Calculated properties

| Compound | Symmetry | System | Method | Remark | Result | experiment |
|---|---|---|---|---|---|---|
| ordered ZnS$_{0.5}$Se$_{0.5}$ | Cm | +1% equibiaxial strain in (100) | GGA-PBEsol | - | unit-cell parameter a 12.80 Å; unit-cell edge length b 3.924 Å; c 6.797 Å; density 4.779 g cm⁻³; ⟨d$_{NN}$⟩ 2.358 Å; shortest Zn–X distance (X in the first shell) 2.327 Å | - |
| Ti2VMoSi8 | C222 | - | GGA-PBE | - | electronic DOS in a window of about ±0.4 eV centered on the Fermi energy 0.382 states/eV per atom | - |
| ordered In$_{0.5}$Al$_{0.5}$Sb | Pmn2$_1$ | - | SCAN | - | electron effective mass 0.13 mₑ | - |
| RuNiSi$_4$ | R$\bar{3}$m | - | MACE-MPA-0 (machine-learned potential) | - | average volume per atom 14.4 A^3/atom | - |
| ordered Mg$_{0.25}$Zn$_{0.75}$O | Pm | - | PET-OMAD-S (machine-learned potential) | - | average volume per atom 11.8 A^3/atom | - |
| WSn$_3$O$_8$ | Pmmm | +0.5% equibiaxial strain in (100) | GGA-PBEsol | doubtful | electronic DOS in a window of about ±0.4 eV centered on the Fermi energy 0.310 states/eV per atom | - |
| Bi-V | - | - | LDA | - | average volume per atom 29.2 A^3/atom | Bi (R-3m): volume 35.38 Å³/atom (diffraction) |
| MnCoNi$_6$ | P4/mmm | -1.6% equibiaxial strain in (001) | SevenNet-0 (machine-learned potential) | - | strain-induced change in total energy 3.593 meV per atom; mean in-plane stress σ$_∥$ (positive = tensile) -3.248 GPa | - |
| Pb$_6$SeTe$_5$ | P$\bar{3}$m1 | uniaxial [11$\bar{2}$0] strain of +1% | r²SCAN | - | unit-cell parameter a 4.583 Å; c 22.35 Å; density 7.956 g cm⁻³; ⟨d$_{NN}$⟩ 3.224 Å; shortest Se–X distance (X in the first shell) 3.123 Å; longest Se bond length in the first coordination shell 3.140 Å | - |
| NaSbSeTe | - | nanosheet, uniaxially strained by +2.4% along a shortest lattice vector, transverse dimensions unchanged | rev-vdW-DF2 | - | valence band maximum below the vacuum level 5.17 eV | - |
| Ru3Co5 | Pmm2 | +3% biaxial strain in the (010) plane | revTPSS | - | electronic DOS in a window of about ±0.2 eV centered on the Fermi energy 1.562 states/eV per atom | - |
| MnCl$_2$ | C2/m | applied [010]–[100] shear of +3% | rev-vdW-DF2 | doubtful | electron effective mass 2.26 mₑ | - |